Computed values

[PBE+D3(BJ)] SnPtS4 [P2/m], +2% biaxial strain in the (001) plane: volume = 21 Å³ per atom
[PBE+D3(BJ)] InGa3TeSe3 [P3m1, #156], at 1.5 gigapascals: volume = 26 Å³ per atom
[DFT-PBEsol] Al4HfZrC5 [R3m, #160], +1.5% equibiaxial strain in (0001): volume = 12 Å³ per atom
[DFT-PBEsol] Ti2NbN3 [P-3m1], +2.4% biaxial strain in the (0001) plane: volume = 10 Å³ per atom
[DFT (r2SCAN)] β-SiC: volume = 10 Å³ per atom; vs measured: volume 10.35 Å³/atom (diffraction)
[DFT-PBEsol] SnGeSi6 [R3m, #160], +1.2% equibiaxial strain in (0001): volume = 22 Å³ per atom
[MACE-MPA-0 (machine-learned potential)] diamond-cubic Ge, at 1.5 gigapascals: volume = 23 Å³ per atom; vs measured: Ge (Fd-3m) at ambient pressure: volume 22.63 Å³/atom (298 K, diffraction)
[DFT (r2SCAN)] HfTi3Si4 [Pm], Pm order with 40% unlike pairs: volume = 15 Å³ per atom
[DFT-PBEsol] Cu4MgPb [P-6m2, #187], at 10 gigapascals: volume = 14 Å³ per atom
[DFT-PBE] Ga3PAs2 [I-4m2, #119]: volume = 23 Å³ per atom
[PET-OMat-S (machine-learned potential)] Ru2MoSi6 [Immm, #71]: volume = 13 Å³ per atom
[PBEsol+D3(BJ)] HgS [P6_3mc, #186], +0.75% equibiaxial strain in (0001): volume = 25 Å³ per atom; vs measured: unstrained HgS (F-43m): volume 25.05 Å³/atom (diffraction)
[DFT-PBE] orthorhombic PbCl2, +0.75% equibiaxial strain in (010): volume = 28 Å³ per atom; vs measured: unstrained PbCl2 (Pnma): volume 25.91 Å³/atom (diffraction)
[EAM (force field)] Mo2CuAl5 [P4/mmm, #123]: volume = 16 Å³ per atom
[PET-OMat-S+D3(BJ) (machine-learned potential)] SbSe2 [C2/c, #15]: volume = 27 Å³ per atom
[PET-OMAD-S (machine-learned potential)] low-temperature Li3AsO4, +0.5% equibiaxial strain in (001): volume = 11 Å³ per atom
[DFT-PBE] GaAlN2 [P3m1], -1.5% uniaxial strain along [1-100]: volume = 11 Å³ per atom
[PET-OMat-S (machine-learned potential)] MnZnO3 [R32, #155], -3% equibiaxial strain in (0001): volume = 10 Å³ per atom
[DFT-PBE] Ga2AlAs3 [Imm2, #44]: volume = 24 Å³ per atom
[DFT-PBE] Cs2O [R-3m]: volume = 39 Å³ per atom; vs measured: volume 33.10 Å³/atom (diffraction)
[DFT-PBEsol] Zr3C2 [P6_3/mmc, #194]: volume = 15 Å³ per atom
[r²SCAN+rVV10] Ga3B3N5As [P3m1, #156], -0.75% equibiaxial strain in (0001): volume = 10 Å³ per atom
[DFT-PBEsol] Lu4ScGaAl2O12 [R3, #146]: volume = 11 Å³ per atom
[SevenNet-0+D3(BJ) (machine-learned potential)] Sn2PtS5Se [Cm, #8], +1% equibiaxial strain in (100): volume = 21 Å³ per atom
[SevenNet-0 (machine-learned potential)] SnSi5C6 [C2, #5], +2.4% equibiaxial strain in (100): volume = 12 Å³ per atom
[rVV10] Ga2AlBN4 [Cm, #8], at 3 gigapascals: volume = 12 Å³ per atom
[TPSS] Sr2ZrTiO6 [P4/mmm]: volume = 13 Å³ per atom
[MACE-MPA-0 (machine-learned potential)] AgNbS3 [R3, #146], R3 configuration, 75% heteroatomic pairs: volume = 21 Å³ per atom
[MACE-MPA-0 (machine-learned potential)] CaIn2Si2 [P4mm, #99], +3% equibiaxial strain in (001): volume = 29 Å³ per atom
[DFT-PBEsol] Pb2HfNbO6 [P4/mmm]: volume = 14 Å³ per atom
[PBE+D3(BJ)] VPtS2Se2 [P3m1, #156]: volume = 19 Å³ per atom
[PET-OMat-S (machine-learned potential)] W2TeO9 [Cmmm, #65], uniaxially strained by -1.2% along [100]: volume = 15 Å³ per atom